First-principles data

InSbSe3 (R3m) / LDA / average volume per atom 24 Å³ per atom
ordered Na0.5Li0.5BaSb (P-62m) / PBE / E_f -0.9 eV per atom
gold gallium sulfide (AuGaS2) (P3m1) / MACE-MPA-0 (machine-learned potential) / C44 11.87 GPa / Hill-averaged Poisson ratio 0.412 / aggregate compressional wave velocity V_P 3.467 km/s / polycrystalline transverse sound velocity 1.339 km/s / Debye temperature (elastic) 160.1 K
PtCo7Ge7Si (Cm) / PBE (remark: doubtful: it includes the strain energy of another functional's geometry) / E_f -0.2 eV per atom
SnGe4Te5 (R3m) / PET-OMat-S (machine-learned potential) / average volume per atom 29 Å³ per atom
Ga5P2As3 (Imm2) / PBE0 / theoretical bandgap 2.5 eV [experiment: GaAs0.6P0.4 (alloy, F-43m): band gap 1.91 eV (300 K)]
FeCo3PtNi3 intermetallic (P-4m2), [001] axis strained by +1.6%, remaining dimensions unchanged / PBEsol / density of states within about 0.2 eV of the Fermi energy 1.054 states/eV per atom / spin polarization near E_F -64.78 % / maximum site-projected spin moment 2.693 μ_B / strain energy 2.793 meV/atom / uniaxial tensile stress (negative in compression) 4.974 GPa
Si2GeSn (P-4m2), +1% biaxial strain in the (110) plane / r2SCAN / unit-cell parameter a 4.086 Å / c 5.858 Å / crystallographic density D_x 4.202 g cm⁻³ / average nearest-neighbor distance ⟨d_NN⟩ 2.484 Å / shortest bond length from Sn to its first coordination sphere 2.578 Å / longest Sn–neighbour distance in the first coordination sphere 2.578 Å
strontium magnesium sulfide (SrMgS2) (R-3m) / MACE-MPA-0 (machine-learned potential) / min. optical phonon freq. at Γ (imag. as negative) 122.3 cm-1
cesium vanadium molybdenum oxide (CsVMo2O8) (P-3m1) / LDA / maximum site-projected spin moment 1.361 μ_B
titanium vanadium tungsten nitride (TiV2WN4) (Pmm2), -1.6% (001) biaxial strain / PBE / density of states within about 0.2 eV of the Fermi energy 0.164 states/eV per atom / strain energy 12.32 meV/atom / average of the two in-plane principal stresses (tension taken as positive) -13.22 GPa
In3NPAs (P3m1) / PET-OMAD-S (machine-learned potential) / Hill shear modulus 27.59 GPa / Young's modulus (Voigt–Reuss–Hill average) 73.34 GPa / C11 108.8 GPa / C12 49.64 GPa / C13 47.65 GPa / C33 139.7 GPa
lead beryllium sulfide (PbBeS2) (P3m1) / r2SCAN / m_e* 0.54 m0
NbSSe, sheet, +3% uniaxial strain in its plane, at right angles to a shortest lattice vector / PBEsol (remark: doubtful) / E_vac − E_F 5.7 eV
MoSTe (R3m), +3.6% (0001) biaxial strain / HSE06@PBE / theoretical direct gap E_g,dir 1.709 eV
titanium vanadium carbide (TiV4C3) (P6_3/mmc), under 5 GPa / r2SCAN / unit-cell parameter a 2.892 Å / c 23.17 Å / crystallographic density D_x 5.693 g cm⁻³ / average nearest-neighbor distance ⟨d_NN⟩ 2.121 Å / average distance from the Ti site to its 12 nearest neighbors 2.856 Å
ordered Si0.625Ge0.375 (P-43m), -1% (110) biaxial strain / PBEsol / strain energy 2.618 meV/atom / average of the two in-plane principal stresses (tension taken as positive) -1.955 GPa
WS3 (tungsten(VI) sulfide) (Pm-3m) / PET-MAD-S 1.6 (machine-learned potential) / aggregate compressional wave velocity V_P 5.970 km/s / polycrystalline transverse sound velocity 2.660 km/s / Debye temperature (elastic) 304.3 K
ordered Ge0.5Si2.5N4 (Pm), +2% (001) biaxial strain / PBEsol (remark: doubtful) / strain energy 11.34 meV/atom
tetragonal barium metatitanate (P4mm), +3% (110) biaxial strain / MACE-MPA-0+D3(BJ) (machine-learned potential) / strain energy 18.25 meV/atom / average of the two in-plane principal stresses (tension taken as positive) 6.939 GPa
vanadium chromium nitride (VCrN2) (P6_3/mmc) / PET-OMat-S (machine-learned potential) / C44 244.5 GPa / Hill-averaged Poisson ratio 0.185 / aggregate compressional wave velocity V_P 9.888 km/s / polycrystalline transverse sound velocity 6.146 km/s / Debye temperature (elastic) 992.2 K
Ga3N2As (Imm2) / PBE+D4 / average volume per atom 15 Å³ per atom
SiC (carborundum) (P6_3/mmc) / r²SCAN+D3(BJ) (remark: doubtful: it includes the strain energy of another functional's geometry) / energy relative to the P63mc phase 830.6 meV/atom
YScO3 (yttrium orthoscandate) (P6_3/mmc), +1.5% (0001) biaxial strain / PBE / ε_zz (z normal to the (0001) plane) -1.431 %